Computed values

monoclinic In1 Te1 (C2/m); PBE+D3(BJ); lowest zone-center optical phonon frequency (negative if imaginary): 44.69 cm⁻¹
rhombohedral Cd5 S1 Se4 (R3m); Stillinger-Weber (force field); lowest zone-center optical phonon frequency (negative if imaginary): 42.44 cm⁻¹
tetragonal Cu1 H3 K1 (I4/mcm), uniaxial ε_[110] = +2.4%, ε<sub>⊥</sub> = 0; r²SCAN (remark: doubtful: the cells may differ in a second way, such as a distortion that only some of them made, so their differences needn't come from the stated change); lowest zone-center optical phonon frequency (negative if imaginary): 86.55 cm⁻¹
tetragonal Co1 Pd1 Si2 (P4mm); SevenNet-0 (machine-learned potential) (remark: doubtful: it relaxed to a cell whose proportions differ from the given one's by over 8%); G<sub>Hill</sub>: 34.13 GPa; Hill-averaged Young's modulus: 95.63 GPa; Poisson's ratio (Hill): 0.401; longitudinal sound velocity v<sub>l</sub> (polycrystalline): 5.377 km/s; transverse elastic wave velocity in the polycrystal: 2.187 km/s; θ<sub>D</sub> from the mean sound velocity: 314.4 K
MnFe5Se6 (P-3m1), +2.4% biaxial strain in the (0001) plane, other dimensions held; MACE-MPA-0 (machine-learned potential); E<sub>strained</sub> − E<sub>unstrained</sub>: 7.817 meV atom⁻¹; mean biaxial stress (tension positive): 2.953 GPa
rhombohedral Hf1 O8 Si1 Zr2 (R-3m); GGA-PBEsol; crystallographic density D<sub>x</sub>: 7.119 g cm⁻³; avg. NN distance r<sub>NN</sub>: 2.045 Å; lattice parameter along the a axis: 3.556 Å; lattice parameter c: 33.05 Å; average of the 8 shortest interatomic distances from the Si site: 2.020 Å
Pu2C3-type La<sub>2</sub>C<sub>3</sub>; PET-MAD-S 1.6 (machine-learned potential); volume per atom: 17.0 Å^3/atom; vs lab value: volume = 17.14 Å³/atom (diffraction)
Al1 As1, uniaxial ε_[111] = -3%, ε<sub>⊥</sub> = 0; GW (G₀W₀@PBE); computed E<sub>g</sub> (direct): 2.525 eV; vs lab value: unstrained Al1 As1 (F-43m): smallest direct gap = 3.02 eV
cubic Fe1 Mn1 Pt6 (Fm-3m); GGA-PBEsol; density of states within about 0.2 eV of the Fermi energy: 0.878 states/eV per atom; DOS spin polarization near E<sub>F</sub>: -2.25 %; maximum site-projected spin moment: 3.592 μB
monoclinic Ge1 O3 Sn1 (C2/m), biaxial ε<sub>∥</sub> = +1.5%, (001) plane; r²SCAN+D3(BJ); computed E<sub>g</sub>: 0.95 eV
CuS (P42/mmc), at 20 GPa; DFT-LDA; volume per atom: 14.5 Å^3/atom; vs lab value: CuS (P63/mmc) at ambient pressure: volume = 17.04 Å³/atom (diffraction)
ScVMo2 (P2/m); r²SCAN; volume per atom: 16.1 Å^3/atom
tetragonal Co1 Ni2 Si6 (I4/mmm), biaxial ε<sub>∥</sub> = +1%, (110) plane; GGA-PBE; perpendicular strain ε<sub>⊥</sub> along the (110) normal: -1.115 %
Ga4TeSeS2 (P3m1), +1% uniaxial strain along [1-100]; PBE+D3(BJ); mean lateral strain ε<sub>lat</sub>: -0.244 %
orthorhombic As1 Br1 Ca1 Cd1 (Pmm2), at a pressure of 1 GPa; HSE06@PBE; computed E<sub>g</sub> (direct): 2.185 eV
rhombohedral Co2 O1 S1 (R-3m), ferromagnetic (11-20) sheets with alternating magnetization; GGA-PBEsol; volume per atom: 10.0 Å^3/atom
ScInN2 (Imma); PBE0+D3(BJ); computed E<sub>g</sub>: 2.53 eV
trigonal Al2 Co1 (P-3m1); GGA-PBEsol; volume per atom: 13.3 Å^3/atom
trigonal Se (P3121), at 1 GPa; GGA-PBE; volume per atom: 26.4 Å^3/atom; vs lab value: Se (P3221) at ambient pressure: volume = 27.10 Å³/atom (diffraction)
rock-salt MgTe, biaxial ε<sub>∥</sub> = +1%, (001) plane; GGA-PBEsol; crystallographic density D<sub>x</sub>: 4.826 g cm⁻³; avg. NN distance r<sub>NN</sub>: 2.938 Å; minimum distance from Te to its nearest neighbors: 2.938 Å; distance from tellurium to the furthest atom in its first coordination sphere: 2.982 Å; perpendicular strain ε<sub>⊥</sub> along the (001) normal: -0.497 %; vs lab value: unstrained MgTe (phase not stated): density = 3.86 g/cm³ (hexagonal)
ScYAlN3 (P3m1); GGA-PBE; computed E<sub>g</sub>: 0.37 eV
trigonal C1 Ge1 Sn1 Ti1 (P3m1); GGA-PBEsol; crystallographic density D<sub>x</sub>: 5.740 g cm⁻³; avg. NN distance r<sub>NN</sub>: 2.180 Å; lattice parameter along the a axis: 3.376 Å; lattice parameter c: 7.364 Å; average distance from the Ti site to its first coordination shell: 1.958 Å
trigonal Al2 Ga1 (P-3m1), biaxial ε<sub>∥</sub> = -2.4%, (0001) plane; GGA-PBEsol (remark: doubtful: the k-mesh, or the interpolation on it, may be too coarse); volume per atom: 16.4 Å^3/atom
Co3NiGe4 (R3); GGA-PBE; density of states within about 0.2 eV of the Fermi energy: 0.468 states/eV per atom